RbSb (P212121): calculated and measured properties

### Volume
| source | value | notes |
|---|---|---|
| BEEF-vdW | 46.1 Å³/atom | calculated |
| r²SCANh | 43.19 Å³/atom | calculated |
| vdW-DF3-opt2 | 41.7 Å³/atom | calculated |
| DFT-PBE | 44.93 Å³/atom | calculated |
| PBE0 | 43.68 Å³/atom | calculated |
| r²SCAN+rVV10 | 41.85 Å³/atom | calculated |
| optB86b-vdW | 41.85 Å³/atom | calculated |
| DFT (LDA) | 39.17 Å³/atom | calculated |
| rev-vdW-DF2 | 42.24 Å³/atom | calculated |
| DFT-PBEsol | 41.81 Å³/atom | calculated |
| vdW-DF-cx | 41.73 Å³/atom | calculated |
| HSE06+D3 | 39.16 Å³/atom | calculated |
| DFT-HSE06 | 43.83 Å³/atom | calculated |
| r²SCAN+D3 | 41.87 Å³/atom | calculated |
| lab | 42.17 Å³/atom | diffraction |

### Band gap
| source | value | notes |
|---|---|---|
| DFT-PBEsol | 0.57 eV | calculated |
| evGW0, on the r²SCAN+rVV10 structure | 1.56 eV | calculated |
| DFT-HSE06 | 1.10 eV | calculated |
| HSE06+D3 | 1.22 eV | calculated |
| DFT-r2SCAN | 0.83 eV | calculated |
| optB86b-vdW | 0.57 eV | calculated |
| sX-LDA | 0.71 eV | calculated |
| HISS, on the r²SCAN+rVV10 structure | 1.27 eV | calculated |
| vdW-DF2 | 0.45 eV | calculated |
| DFT-PBE | 0.55 eV | calculated |
| BEEF-vdW | 0.58 eV | calculated |
| CAM-B3LYP, on the r²SCAN+rVV10 structure | 3.49 eV | calculated |
| PBE0 | 1.73 eV | calculated |
| DFT (LDA) | 0.56 eV | calculated |
| lab | 0.88 eV | - |

### Formation energy
| source | value | notes |
|---|---|---|
| DFT-r2SCAN | -0.578 eV/atom | calculated |
| PBE+D3 | -0.41 eV/atom | calculated |
| PBE0 | -0.514 eV/atom | calculated |
| r²SCAN0 | -0.613 eV/atom | calculated |
| HSEsol | -0.489 eV/atom | calculated |
| r²SCANh | -0.591 eV/atom | calculated |
| DFT-HSE06 | -0.492 eV/atom | calculated |
| DFT-PBE | -0.433 eV/atom | calculated |
| BLYP | -0.498 eV/atom | calculated |
| rVV10 | -0.456 eV/atom | calculated |
| DFT-PBEsol | -0.417 eV/atom | calculated |
| MS2 | -0.44 eV/atom | calculated |
| DFT (LDA) | -0.454 eV/atom | calculated |
| revPBE | -0.434 eV/atom | calculated |
| lab | -100 kJ/mol, or -0.5182 eV/atom | formation enthalpy, 298.15 K, National Bureau of Standards selected value |

### Density
| source | value | notes |
|---|---|---|
| HSEsol | 4.12 g/cm³ | calculated |
| DFT-PBE | 3.83 g/cm³ | calculated |
| r²SCAN+rVV10 | 4.11 g/cm³ | calculated |
| DFT-HSE06 | 3.926 g/cm³ | calculated |
| DFT-r2SCAN | 3.96 g/cm³ | calculated |
| lab | 4.08 g/cm³ | X-ray |